Calculated properties

cubic SiTi in Fm-3m, -1.5% biaxial strain parallel to (001), zero out-of-plane strain by r2SCAN meta-GGA → lowest optical-branch frequency at the BZ center (negative for an imaginary mode) 400.9 cm^-1
tetragonal Zr2TiSiO8 in I-4m2 by DFT (PBE) → calculated minimum direct band gap 3.504 eV
Ru, (10-10)-plane biaxial strain: -3% by GFN1-xTB (tight binding) → V/N 13 A^3/atom; vs experimental value: unstrained Ru (P63/mmc): volume = 13.57 Å³/atom (diffraction)
hcp La in P63/mmc by DFT (PBEsol) → volumetric mass density 6.689 g cm⁻³, average nearest-neighbor distance ⟨dNN⟩ 3.649 Å, cell length a 3.658 Å, cell length c 5.950 Å, mean La-site bond distance (CN = 12) 3.654 Å; vs experimental value: La (hexagonal, P63/mmc): density = 6.145 g/cm³ (293 K)
monoclinic Ni4GeSi3 in Pm by SevenNet-0 (machine-learned potential) → lowest optical-branch frequency at the BZ center (negative for an imaginary mode) 103.2 cm^-1
orthorhombic MnZn3SeTe3 in Amm2, 2 GPa by DFT (PBEsol) → V/N 26 A^3/atom
WTe2, nanosheet by revPBE → lowest optical-branch frequency at the BZ center (negative for an imaginary mode) 117.5 cm^-1
zinc-blende CdSe in F-43m by GW (G₀W₀@PBE) → calculated minimum direct band gap 1.268 eV; vs experimental value: band gap = 1.7 eV (zincblende, 300 K)